Ni₃Zr₃Sb₄ (space group #220), no spin; r2SCAN; volume: 18.8 Å³/atom; vs observed: Ni3Zr3Sb4 (I-43d): volume = 18.60 Å³/atom (295 K, diffraction)